HSE06@PBE run on In4Al4P4Sb3As [R3m], (0001) plane strained biaxially by -1% finished: calculated lowest direct band-gap energy E_dir = 0.826 eV
PBE run on Sr2TiNbO6 [P4/mmm], under biaxial strain of -3% in the (001) plane, other dimensions fixed finished: mean nearest-neighbour (NN) spacing = 2.105 angstrom, min. Nb–1NN distance = 1.943 angstrom, longest Nb–neighbour distance in the first coordination sphere = 2.014 angstrom
PBEsol run on Cd4SeTe3 [Pmm2] finished: volume = 32.7 Å^3/atom
PBE+D3(BJ) run on Cs2AuSbI6 [P4/mmm] (remark: doubtful) finished: Fermi-level density of states = 0.207 states/eV per atom
GLLB-SC run on Pb2ScNbO6 [P4/mmm] (remark: doubtful) finished: electron effective mass m* = 0.59 m0
r2SCAN+rVV10 run on FeCoNi [P3m1] finished: density of states within about 0.2 eV of the Fermi energy = 0.971 states/eV per atom, average band velocity magnitude at EF = 3.002 10⁵ m/s, spin polarization around the Fermi energy = -72.61 %, highest spin magnetic moment among all atomic sites = 2.765 Bohr magnetons
PET-MAD-S 1.6 (machine-learned potential) run on YPb2 [P6/mmm] (remark: without LO-TO splitting) finished: maximum zone-center phonon frequency (no LO-TO splitting) = 91 1/cm
PET-MAD-S 1.6 (machine-learned potential) run on PbWO5 [Pc] (remark: without LO-TO splitting) finished: maximum zone-center phonon frequency (no LO-TO splitting) = 838 1/cm
EAM (force field) run on TiWAl2 [P4/mmm] finished: volume = 17.4 Å^3/atom
LDA run on Ge2VSbTe5 [P3m1], -2.25% biaxial strain in the (0001) plane, other dimensions held finished: net spin moment = 0.23 Bohr magnetons per atom
PBE run on γ-TeO2, +0.8% uniaxial strain parallel to [100] finished: volume = 16.9 Å^3/atom [lab value: unstrained TeO2 (P212121): volume = 15.23 Å³/atom (diffraction)]
LDA run on WMo3Se8 [Pmm2] (remark: doubtful: it includes the strain energy of another functional's geometry) finished: heat of formation = -0.69 eV/atom
MACE-MPA-0+D3(BJ) (machine-learned potential) run on In8Te2Se5S [Pm] finished: lowest zone-centre optic mode frequency (negative when imaginary) = 15.51 1/cm
PET-OMAD-S (machine-learned potential) run on TiSiC2 [P3m1] (remark: without LO-TO splitting) finished: maximum zone-center phonon frequency (no LO-TO splitting) = 824 1/cm
PBE run on Sn2GePb [Pmm2] finished: volume = 34.8 Å^3/atom
revPBE+D3(BJ) run on SnSi5C6 [P3m1], +2% uniaxial strain parallel to [0001] finished: calculated lowest direct band-gap energy E_dir = 2.473 eV
LDA run on ZnSiO3 [C2/m], ε = +3% along [010], all other strain components zero finished: electron effective mass m* = 0.33 m0
PBEsol run on Te [Pm-3m], at p = 1.5 GPa finished: density of states within about 0.2 eV of the Fermi energy = 0.559 states/eV per atom
PBEsol run on TaNbV3Mn [R3m], under biaxial strain of +2% in the (0001) plane, other dimensions fixed finished: density of states within about 0.2 eV of the Fermi energy = 0.513 states/eV per atom
PBEsol run on In3AlO6 [R3], +1.5% uniaxial strain parallel to [1-100] (remark: doubtful) finished: hole conductivity effective mass (directional harmonic mean) = 2.201 m0
PET-OMat-S (machine-learned potential) run on Ti5ZrN6 [P-3m1] finished: elastic constant C44 = 168.5 GPa, Poisson's ratio (Hill) = 0.263, polycrystalline longitudinal sound velocity = 9.017 km s⁻¹, polycrystalline transverse sound velocity = 5.116 km s⁻¹, Debye temperature from elastic constants = 785.1 K
PBEsol run on PbZrO3 [P4mm] finished: volume = 14.4 Å^3/atom [lab value: PbZrO3 (Pbam): volume = 14.25 Å³/atom (300 K, diffraction)]
r2SCAN run on Sr2PbHfO6 [Fm-3m] finished: volume = 14.5 Å^3/atom
PBE run on Sc2MnS4Cl2 [I4/mmm] finished: density of states within about 0.2 eV of the Fermi energy = 0.547 states/eV per atom, spin polarization around the Fermi energy = 93.03 %, highest spin magnetic moment among all atomic sites = 3.349 Bohr magnetons
optB88-vdW run on AlB7N8 [P-6m2] finished: calculated bandgap energy = 2.56 eV
PBE run on LuSi2TaO8 [I-4], under biaxial strain of +2.4% in the (001) plane, other dimensions fixed (remark: doubtful: the k-points may have missed a band edge, or a crossing of bands) finished: electron effective mass m* = 4.48 m0
MACE-MPA-0 (machine-learned potential) run on In2CTe [R3m], (0001) plane strained biaxially by +1% (remark: without LO-TO splitting) finished: maximum zone-center phonon frequency (no LO-TO splitting) = 453 1/cm
PET-OMat-S (machine-learned potential) run on WTiSi2 [Pmc21] finished: bulk modulus B0 = 188 GPa
vdW-DF-cx run on SnBeS2 [P4mm] finished: calculated bandgap energy = 0.00 eV
PBEsol run on RuSi2 [Fm-3m] (remark: without LO-TO splitting) finished: maximum zone-center phonon frequency (no LO-TO splitting) = 268 1/cm
PBEsol run on SrEuTi2O6 [Fm-3m], at p = 6 GPa finished: calculated bandgap energy = 0.00 eV
PET-MAD-S 1.6 (machine-learned potential) run on NbP [I41md], (100) plane strained biaxially by +1.5% finished: ΔE vs. the undeformed cell = 6.272 meV/atom, mean in-plane stress (negative in compression) = 4.116 GPa